Simulation summary

Q: What does MS2 give for Al3Ga3N5As (Pmm2)?
A: The density of states within about 0.4 eV of the Fermi energy is 0.085 states/eV per atom.

Q: What does DFT-PBEsol give for Cu3Cr4LuO12 (Im-3)?
A: The density of states within about 0.4 eV of the Fermi energy is 0.452 states/eV per atom, the spin polarization around the Fermi energy is 65.30 %, the Hill shear modulus is 111.0 GPa, the modulus of elasticity (Hill average) is 288.9 GPa, the c11 is 402.2 GPa and the c12 is 162.7 GPa.

Task: estimate the HSEsol result for NiLa2Sb (Pnma) (under uniaxial strain of +2% in the [001] direction).
Answer: density of states within about 0.4 eV of the Fermi energy 0.610 states/eV per atom, elastic strain energy 1.653 meV/atom and uniaxial stress (tension positive) 0.981 GPa

Task: estimate the DFT-PBEsol result for Li2BaGeS4 (P-42_1m).
Answer: density of states within about 0.4 eV of the Fermi energy 0.315 states/eV per atom and relative energy vs. I-42m ordering 362.8 meV/atom

Q: What does DFT-PBEsol give for Sc4CSeS2 (P-1) (ε_biax = -1.2% in the (001) plane)?
A: The density of states within about 0.4 eV of the Fermi energy is 0.312 states/eV per atom, the elastic strain energy is 3.299 meV/atom and the average in-plane stress (σxx + σyy)/2 (tensile > 0) is -2.695 GPa.

Q: What does DFT (LDA) give for Zr2Pt2Se5Te3 (P3m1)?
A: The density of states within about 0.4 eV of the Fermi energy is 0.331 states/eV per atom.

Q: What does DFT-PBEsol give for ZnPt4Zr2Mg (R-3m) (R-3m-ordered, unlike-pair fraction 50%)?
A: The density of states within about 0.4 eV of the Fermi energy is 0.478 states/eV per atom and the ΔE relative to the R-3m ordered structure (100% unlike pairs) is 37.20 meV/atom.

Q: What does DFT-PBEsol give for GaB5P6 (P3m1) (ε_biax = +3% in the (10-10) plane)?
A: The density of states within about 0.4 eV of the Fermi energy is 0.106 states/eV per atom, the elastic strain energy is 23.64 meV/atom and the average in-plane stress (σxx + σyy)/2 (tensile > 0) is 9.779 GPa.

Task: estimate the optB88-vdW result for WCu2S5 (C2/m).
Answer: density of states within about 0.4 eV of the Fermi energy 0.459 states/eV per atom

Task: estimate the DFT-HSE06 result for Hf4CO (I4_1md).
Answer: density of states within about 0.4 eV of the Fermi energy 0.313 states/eV per atom

Q: What does N12 give for Cu6GeO8 (Fm-3m) (at 6 GPa)?
A: The density of states within about 0.4 eV of the Fermi energy is 0.430 states/eV per atom.

Task: estimate the v2-sregTM result for Ge2Si11C (Imm2).
Answer: density of states within about 0.4 eV of the Fermi energy 0.054 states/eV per atom

Task: estimate the DFT-PBEsol result for Ir8Fe3 (C2/m) (sheared by +2.25% between the [001] and [010] axes).
Answer: density of states within about 0.4 eV of the Fermi energy 1.056 states/eV per atom, spin polarization around the Fermi energy 1.08 %, largest local spin magnetic moment μ_spin 2.350 Bohr magnetons, elastic strain energy 4.580 meV/atom and shear stress 4.949 GPa

Q: What does DFT-r2SCAN give for Ni2PdCu3Fe6 (P4/mmm)?
A: The density of states within about 0.4 eV of the Fermi energy is 0.625 states/eV per atom, the spin polarization around the Fermi energy is -56.98 % and the largest local spin magnetic moment μ_spin is 3.042 Bohr magnetons.

Task: estimate the DFT (LDA) result for Sc8Se3 (R-3m).
Answer: density of states within about 0.4 eV of the Fermi energy 1.198 states/eV per atom

Q: What does DFT-r2SCAN give for GaTi3Zr3Hf (P3m1)?
A: The density of states within about 0.4 eV of the Fermi energy is 0.958 states/eV per atom.

Q: What does N12 give for Na2CoSe2 (Ibam) (spins up-up-down)?
A: The density of states within about 0.4 eV of the Fermi energy is 0.766 states/eV per atom, the spin polarization around the Fermi energy is -9.10 % and the largest local spin magnetic moment μ_spin is 1.863 Bohr magnetons.

Task: estimate the DFT-PBEsol result for Sn4Ru (P3_121).
Answer: density of states within about 0.4 eV of the Fermi energy 0.466 states/eV per atom, Hill shear modulus 37.72 GPa, modulus of elasticity (Hill average) 98.72 GPa, c11 122.7 GPa, c12 60.19 GPa and c13 63.10 GPa

Task: estimate the HSE03 result for Sn3In3Cu4Sb2 (R3m).
Answer: density of states within about 0.4 eV of the Fermi energy 0.340 states/eV per atom

Task: estimate the DFT-HSE06 result for SnTiVN4 (Cmc21).
Answer: density of states within about 0.4 eV of the Fermi energy 0.162 states/eV per atom

Task: estimate the DFT-PBEsol result for CuInO (Cmme) (at 2.5 GPa) (remark: doubtful: it relaxed to a cell whose proportions differ from the given one's by over 8%).
Answer: density of states within about 0.4 eV of the Fermi energy 0.201 states/eV per atom

Q: What does SCAN give for Fe6HfGe6 (P6/mmm) ((10-10) plane strained biaxially by -2.4%, remaining dimensions unchanged)?
A: The density of states within about 0.4 eV of the Fermi energy is 0.548 states/eV per atom, the spin polarization around the Fermi energy is -13.81 % and the largest local spin magnetic moment μ_spin is 2.134 Bohr magnetons.
In experiments on Fe6HfGe6 (P6/mmm), the ordered moment is 1.9 μB (for Fe, at a low temperature, by neutron diffraction, on a powder).

Q: What does rev-vdW-DF2 give for Cu2YAs2Te2O4 (I4/mmm)?
A: The density of states within about 0.4 eV of the Fermi energy is 0.184 states/eV per atom.

Task: estimate the DFT-PBEsol result for Y2BiSe (Fd-3m).
Answer: density of states within about 0.4 eV of the Fermi energy 0.383 states/eV per atom

Q: What does optB88-vdW give for SnNbTeS2Se (Cm)?
A: The density of states within about 0.4 eV of the Fermi energy is 0.413 states/eV per atom.

Task: estimate the DFT (LDA) result for Ti9O17 (P-1) (+2% biaxial strain in the (010) plane).
Answer: density of states within about 0.4 eV of the Fermi energy 0.539 states/eV per atom

Task: estimate the DFT-r2SCAN result for Sc8Co4SnSb3 (Cm).
Answer: density of states within about 0.4 eV of the Fermi energy 0.377 states/eV per atom

Task: estimate the DFT-r2SCAN result for Fe5VS8 (Pm) (at 5 GPa).
Answer: density of states within about 0.4 eV of the Fermi energy 0.595 states/eV per atom

Q: What does DFT-PBEsol give for Ir7CoRu4 (C2) (under uniaxial strain of -2.4% in the [010] direction)?
A: The density of states within about 0.4 eV of the Fermi energy is 0.963 states/eV per atom, the elastic strain energy is 15.99 meV/atom and the uniaxial stress (tension positive) is -16.38 GPa.

Task: estimate the GFN1-xTB (tight binding) result for SnMo2ZrSe8 (P2/m) (at 2 GPa).
Answer: density of states within about 0.4 eV of the Fermi energy 0.532 states/eV per atom

Q: What does DFT-PBEsol give for Sr2FeMoO6 (P4/mmm) (P4/mmm order with 67% unlike pairs)?
A: The density of states within about 0.4 eV of the Fermi energy is 0.341 states/eV per atom, the spin polarization around the Fermi energy is -28.18 %, the largest local spin magnetic moment μ_spin is 3.356 Bohr magnetons and the relative energy vs. Fm-3m ordering is 27.62 meV/atom.

Task: estimate the DFT-r2SCAN result for WSi2C3 (Cmc2_1).
Answer: density of states within about 0.4 eV of the Fermi energy 0.225 states/eV per atom